Ru2SrGe2 in I4/mmm by PBEsol => lowest principal resistivity ρ_min at 300 K (phonon scattering only) 26.31 micro-ohm cm, resistivity anisotropy ρ_max/ρ_min 1.22, phonon contribution to the electrical resistivity at 77 K (Ziman formula) 4.58 micro-ohm cm, temperature coefficient of the phonon-limited resistivity at 300 K 0.36 % per K, electron mean free time in the Drude model at 300 K 21.2 fs, plasma frequency (PBEsol) 2.87 eV
FeNi2LiO4 in I4/mmm by HSE06 => total magnetic moment per atom 0.0 μ_B/atom
Cu2As in Fm-3m by a learned potential, Reuss's bound at 300 K, on a structure that the potential relaxed and DFT didn't => MLIP-predicted bulk modulus (Reuss average) at 300 K 103.7 GPa
CsCaICl2 in Cmcm, carriers: both by a calculation of masses (PBEsol's bands fitted to HSE06's, with spin-orbit coupling only for holes) (remark: or more) => maximum effective mass of holes over all directions with the HSE06 hybrid functional 50 m0
NaBaCd4As4 in P2/m by r2SCAN => total magnetic moment per atom 0.0 μ_B/atom
Pd3Lu2Li in P4/mmm, wavelength: 633, thickness: 10 by PBEsol => mean absorption cross section per unit volume of a small sphere in water at wavelengths from 700 to 1350 nm 5.9 μm² per μm³, imaginary part of the interband dielectric function averaged over 800–2500 nm 29.5
AlNi2Ge2 in P-3m1 by r2SCAN => formation energy per atom -0.2 eV atom⁻¹
InTa3 in P4/mmm by PBEsol => total magnetic moment per atom 0.0 μ_B/atom
defect chalcopyrite In2HgTe4 by r2SCAN+rVV10 => cell volume per atom 35 Å³ per atom [experiment: volume = 33.81 Å³/atom (diffraction)]
HfBa2Si2O8 in P4bm by at 0 K, r2SCAN => max. clamped EO coefficient r_ij 8.65 pm/V, clamped n³r along the optimal direction 46.9 pm/V, largest clamped electro-optic figure of merit n³r/ε with ε along the field 2.05 pm/V
MoSe2O7 in P1 by r2SCAN => total magnetic moment per atom 0.0 μ_B/atom
cadmium silicon phosphide in I-42d by r2SCAN+rVV10 => pressure coefficient of the mean refractive index -3.42 10⁻³ per GPa, largest stress-optical coefficient 39.1 per TPa, maximum acousto-optical figure of merit n⁶p²/(ρv³) for longitudinal sound waves 16.66 10⁻¹⁵ s³/kg, largest Brillouin scattering figure of merit n⁷p²/ρv 158.5 10⁻⁹ m² s/kg
Ga4SeS3 in P3m1 by HSE06 => calculated E_g (direct) 2.47 eV
Hf7O10F8 in P21/m by HSE06 => static relative permittivity 16
Co3Cu2Be2Ga2 in I4/mmm by r2SCAN => cell volume per atom 11 Å³ per atom
MgCoSi in P4/nmm by r2SCAN => cell volume per atom 14 Å³ per atom
SrLi2O2 in P-3m1 by HSE06 => calculated E_g (direct) 6.01 eV
HgTiO3 in C2/m by r2SCAN => total magnetic moment per atom 0.0 μ_B/atom
nickel disulfide in P-3m1 by r2SCAN => theoretical density 3.75 g/cm3, atomisation energy per atom 3.84 eV atom⁻¹ [experiment: NiS2 (Pa-3): density = 4455 kg/m³]
Sr3Mg3CuCd2 in P-62m by a learned potential, quasi-harmonic to first order, on a structure that the potential relaxed and DFT didn't => average linear thermal expansion coefficient at 300 K (machine-learning potential) 22.9 ppm/°C, Grüneisen parameter γ at 300 K (MLIP) 1.50, MLIP-predicted isochoric thermal pressure coefficient at 300 K 2.10 MPa/K, linear thermal expansion coefficient along the a axis at 300 K from a machine-learning potential 21.4 ppm/°C, b-axis CTE at 300 K (ML potential) 21.4 ppm/°C, thermal expansion coefficient along the c axis at 300 K from a machine-learned potential 26.0 ppm/°C
Ga2Pd3Ba in P6/mmm by r2SCAN => theoretical density 8.56 g/cm3, atomisation energy per atom 4.11 eV atom⁻¹, density of states at the Fermi level 0.221 per eV per atom
RbBr3 in R-3m by HSE06, on the structure from r2SCAN+rVV10 => ion-clamped dielectric constant from the HSE06 hybrid functional 3.72
Co2BaO4 in P21/m, temperature: 300 by Boltzmann equation in r2SCAN+U => r2SCAN+U BTE lattice thermal conductivity κ_lat at 300 K, averaged over x, y and z 26.71 W m⁻¹ K⁻¹, relative contribution of phonon coherences to the lattice thermal conductivity at 300 K (BTE, r2SCAN+U) 1 %
chalcopyrite BeSiAs2 in I-42d by HSE06 => cell volume per atom 19 Å³ per atom